Simulation summary

At the EV93 level, MnBeSe2 (P-4m2, no. 115) (ferromagnetic alignment) shows a maximum atom-resolved spin moment of 4.298 μB.
According to BEEF-vdW, PbVO3 (P21/m, no. 11) has a magnetic moment of 0.20 μB per atom.
At the r2SCAN+rVV10 level, PoSe2 (R-3m, no. 166) (uniaxially strained by +3% along [1-100], zero transverse strain) shows a theoretical E_g (direct) of 0.523 eV.
At the HSE06 level, SrB2S4 (R-3, no. 148) (+3% (0001) biaxial strain) shows a V/N of 23.8 Å³/atom. In experiments on unstrained SrB2S4 (R-3), the volume is 21.93 Å³/atom (diffraction).
According to PET-OMat-S (machine-learned potential), Ti3Co2Al3 (P-62m) has a lowest zone-centre optic mode frequency (negative when imaginary) of 153.6 1/cm.
According to DD-PBE0, C16H12O2Se9 (P-1, no. 2) has a theoretical energy gap of 2.50 eV.
According to PET-OMAD-S (machine-learned potential), PdRu6 (R-3m, no. 166) has an enthalpy of formation of 0.13 eV/atom.
According to MACE-MPA-0 (machine-learned potential), PbCdSe2 (P3m1, no. 156) has a V/N of 34.9 Å³/atom.
According to LDA, NiPtF6 (R-3, no. 148) has a magnetic moment of 0.25 μB per atom. When it is measured, the saturation moment per atom is 0.136 μB (LiSbF6 type, 4.2 K, magnetization vs 1/H).
According to HSE06, IrNi3Si2 (P-6m2, no. 187) has a density of states within about 0.2 eV of the Fermi energy of 0.379 states/eV per atom.
According to r2SCAN, Cr4Mo3 (C2/m) (+2.25% biaxial strain in the (001) plane) (remark: doubtful: two programs disagree under PBEsol) has an Im(ñ) at 589 nm of 4.418 and an Im(ñ) at 193 nm of 2.832.
At the SevenNet-0 (machine-learned potential) level, HfPtCuIn (F-43m, no. 216) shows a lowest zone-centre optic mode frequency (negative when imaginary) of 63.95 1/cm.
At the MACE-MPA-0 (machine-learned potential) level, Ti3NbO8 (Cmmm, no. 65) (remark: without LO-TO splitting) shows a highest phonon wavenumber at q = 0 (without LO–TO splitting) of 620 1/cm.
At the SG4 level, CaYPTe (R3m, no. 160) shows a theoretical energy gap of 0.17 eV.
At the PBEsol level, Ti2NiF9 (P-3m1, no. 164) (remark: without LO-TO splitting) shows a highest phonon wavenumber at q = 0 (without LO–TO splitting) of 577 1/cm.
At the HSE06 level, SnMn3STe3 (P3m1) shows a maximum atom-resolved spin moment of 4.539 μB.